Calculated properties

When monoclinic MnSe2O6 (space group P2_1/c, no. 14) (under uniaxial strain of +3% in the [001] direction, other dimensions fixed) is calculated with LAK, the total magnetic moment per atom is 0.3 Bohr magnetons per atom.

When tetragonal CoNiAl2 (space group P4/mmm, no. 123) is calculated with MS2 (remark: doubtful: it includes the strain energy of another functional's geometry), the formation energy is -0.7 eV/atom.

When trigonal LiAgB2H8 (space group P3m1, no. 156) is calculated with PET-MAD-S 1.6 (machine-learned potential) (remark: without LO-TO splitting), the top zone-centre optical mode is 2602 cm⁻¹.

When monoclinic CdSnGe2O7 (space group C2, no. 5) is calculated with GW (G0W0@PBEsol), the calculated electronic band gap is 3.7 eV.

When rock-salt LaS (space group Fm-3m) (at 3 GPa) is calculated with PET-MAD-S 1.6 (machine-learned potential), the cell volume per atom is 25 Å³ per atom. Experiment gives LaS (Fm-3m) at ambient pressure a volume of 24.24 Å³/atom (diffraction).

When tetragonal SrCaTa2O6 (space group I-42m, no. 121) (-1.5% biaxial strain parallel to (110)) is calculated with PBEsol, the lattice parameter a is 5.570 Å, the unit cell dimension c is 7.927 Å, the density is 7.909 g/cm^3, the nearest-neighbor distance averaged over all atoms is 2.102 Å, the shortest Ta–X distance (X in the first shell) is 1.981 Å and the distance from tantalum to the furthest atom in its first coordination sphere is 2.027 Å.

When rhombohedral ordered Mg0.5Zn0.5O (space group R-3m, no. 166) (under uniaxial strain of +2.4% in the [0001] direction, other dimensions fixed) is calculated with MACE-MPA-0 (machine-learned potential), the strain-induced change in total energy is 5.191 meV atom⁻¹ and the uniaxial stress (tension positive) is 6.895 GPa.

When tetragonal ordered Ta0.5Nb0.5C (space group P4/mmm, no. 123) is calculated with PBE, the in-plane ρλ product is 7.317 10⁻¹⁶ Ω m² and the ρλ along the c-axis is 7.189 10⁻¹⁶ Ω m².

When tetragonal NiCu3Al4 (space group P4/mmm, no. 123) (+0.75% biaxial strain parallel to (110)) is calculated with PET-OMat-S (machine-learned potential), the strain-induced change in total energy is 0.941 meV atom⁻¹ and the half-trace of the in-plane stress tensor (compression negative) is 1.566 GPa.

When tetragonal LaLuAl2O6 (space group I-42m, no. 121) (at 3 GPa) is calculated with r²SCAN+D3(BJ), the effective mass of electrons is 0.69 m₀.

We ran LDA on rhombohedral SnSTe (space group R3m, no. 160) and found that its cell volume per atom is 25 Å³ per atom.

We ran PBEsol on monoclinic YInAl2N4 (space group P2/m, no. 10) and found that its density is 6.015 g/cm^3, its nearest-neighbor distance averaged over all atoms is 2.137 Å, its lattice parameter a is 5.343 Å, its unit-cell edge length b is 3.145 Å, its unit cell dimension c is 5.443 Å and its lattice angle β of the conventional cell is 108.7 deg.